Simulation summary

| Crystal | Symmetry | System | Theory | Remark | Result | experiment |
|---|---|---|---|---|---|---|
| Al5GaNP2As3 | Cm | neutral P_As (site 2 of 3), 36-atom simulation cell, with respect to the elemental phases | DFT (PBEsol) | doubtful: it includes the strain energy of another functional's geometry | E_f -0.31 eV | - |
| BaBiO2Cl(100) | Cmcm | d_slab = 5.8 Å | r2SCANh | - | calculated E_gap 3.84 eV | bulk BaBiO2Cl (Cmcm): band gap 3.71 eV (powder, UV-vis diffuse reflectance) |
| Mo6TlSe8 | R-3 | S_Se (3-fold site), site fraction 1/16 | PET-OMAD-S (machine-learned potential) | - | substitution energy E_sub -0.51 eV | - |
| cubic potassium antimonide(110) | Fm-3m | d_slab = 17.4 Å | HSE06 hybrid DFT | doubtful: the cells may differ in a second way, such as a distortion that only some of them made, so their differences needn't come from the stated change | calculated direct gap E_g,dir 1.111 eV | K3Sb (cubic, Fm-3m): band gap 1.4 eV (p-type) |